First-principles data

Task: estimate the MACE-MPA-0 (machine-learned potential) result for ordered Si0.5Ge0.5O2 in I-4m2.
Answer: V/N 19.2 Å^3/atom

Q: What does MACE-MPA-0 (machine-learned potential) give for Cu3In2AlO6 in C2/m?
A: The V/N is 13.0 Å^3/atom.

Q: What does r²SCAN give for YRe2GeC in Cmcm?
A: The V/N is 16.1 Å^3/atom.

Task: estimate the r²SCAN result for L12 Pd3Sn.
Answer: V/N 16.1 Å^3/atom
When it is measured, the volume is 15.71 Å³/atom (diffraction).

Q: What does GGA-PBEsol give for MgCuP in Pnma?
A: The V/N is 14.5 Å^3/atom.

Q: What does PET-OMat-S (machine-learned potential) give for MoRu in Pm-3m?
A: The V/N is 15.1 Å^3/atom.

Task: estimate the LDA result for In2AlGaSb4 in Pm.
Answer: V/N 30.8 Å^3/atom

Task: estimate the GGA-PBEsol result for LaNi2Ge2 in I4/mmm.
Answer: V/N 16.9 Å^3/atom

Task: estimate the MS2 result for Rb2CdI2Cl2 in I4/mmm.
Answer: V/N 36.8 Å^3/atom

Task: estimate the PET-OMat-S (machine-learned potential) result for Cs2InBiBr5Cl in I4mm.
Answer: V/N 42.3 Å^3/atom

Q: What does PBE+D3(BJ) give for Hf2ZrS4Te2 in C2/m?
A: The V/N is 25.0 Å^3/atom.

Task: estimate the MACE-MPA-0 (machine-learned potential) result for CoPd in P63/mmc.
Answer: V/N 13.4 Å^3/atom